Compound, Symmetry, System, measured, Functional, Result
β-BaCu2S2, -, -, a = 3.91 Å, r2SCAN meta-GGA, lattice constant a 3.888 Å; lattice constant c 12.64 Å; density 5.709 g/cm³; mean distance to the nearest neighbour 2.566 Å
Cd3 Mg1 O7 Zn3, "Cm, #8", uniaxial strain ∥ [001]: -0.8%, -, DFT (PBE), lattice constant a 14.91 Å; lattice constant b 3.408 Å; lattice constant c 8.337 Å; density 5.636 g/cm³; mean distance to the nearest neighbour 2.056 Å; shortest distance from Zn to its first shell of neighbours 1.987 Å